formula  space group  case  functional  remark  computed band-gap energy [eV]  expt.
MnCoFe2Pd6Ni6  #107  -  LAK  -  0.0  -
Al4Se3S2  #12  -  HSE06  -  0.0  -
Pd3Au  I4/mmm  (100) surface, 9.8 Å film  HSE06  -  0.0  -
ZrPtGe  #62  -  r2SCAN+SOC  -  0.0  -
In6TeSeF14  #8  -  B3LYP  -  3.5  -
Zn4Sb3PI4  #8  -  r2SCAN+D3(BJ)  -  0.6  -
Y6Cu6InGe2  #12  -  r2SCAN  -  0.0  -
Na2MoCl5F  #8  -  r2SCAN  doubtful: the gap is so narrow that the bands may be crossed or inverted  0.1  -
Y5Bi4S(110) slab  #87  20.4 Å film  PBEsol  -  0.0  -
BiGaO3  Pcca  -  HISS  -  3.8  -
ordered Sn0.5Ge0.5N  #46  -  evGW0@r2SCAN  -  1.3  -
LaBi3In4O12  #6  -  LAK  -  3.6  -
Be2SnGeP4(100) slab  #82  5.3 Å film  r2SCAN  doubtful: the cells may differ in a second way, such as a distortion that only some of them made, so their differences needn't come from the stated change  0.4  -
Be3ZnO4(100) slab  #121  6.0 Å film  HISS  -  2.3  -
TiSi3C4  #8  -  PBEsol+DMFT  -  1.7  -
Ta2NbP3  -  (10-10)-oriented slab, about 10 Å thick ({11-20} on the underlying hexagonal axes), with Mo for the outermost Ta  mBEEF  -  0.0  -
Be2Ge2PSbAs2  #1  -  B1WC  -  0.6  -
CsAgSe4  #19  -  HSE06  -  2.0  band gap = 1.63 eV (optical diffuse reflectance)
LaYInGa  -  (110)-oriented slab, about 8 Å thick, with Sn for the outermost In  HISS+SOC  -  0.0  -
Cd2ZnSeTe2(100) slab  #36  6.6 Å film  HSE06  -  2.5  -
V3PtN  C2/m  (100) surface, 17.6 Å film  HSE06  -  0.0  -
Cu4Al  -  (110)-oriented slab, about 12 Å thick ({210} on the underlying cubic axes), with Ni for the outermost Cu  HISS  -  0.0  -
IrP2(010) slab  #14  14.5 Å film  LDA  -  0.0  bulk IrP2 (arsenopyrite, P21/c): optical gap = 1.0 eV (powder, 295 K, approximate, diffuse reflectance)
half-Heusler ZrNiGe(110) slab  #216  4.1 Å film  rVV10  -  0.2  -
IrCoGa2  P4/mmm  (110) surface, 4.2 Å film  PBEsol+DMFT  -  0.0  -
SrAg3Ga(100) slab  #107  4.7 Å film  HISS  -  0.0  -
Nb2Ru3Al(110) slab  #123  6.6 Å film  WC  -  0.0  -
Ir4InSe8(001) slab  #216  15.9 Å film  HSE06  -  0.0  -
KInO2  P63/mmc  (11-20) surface, 8.3 Å film  r2SCAN+D4  -  2.3  -
TaH2  -  (111)-oriented slab, about 10 Å thick, with N for the outermost H  HSE12  -  0.0  -
PtAg3(010) slab  #12  8.5 Å film  PBEsol  -  0.0  -
Au4Al  I4/m  (101) surface, 11.6 Å film  r2SCAN  -  0.0  bulk Au4Al (P213): band gap = 0 eV (a metal, no gap)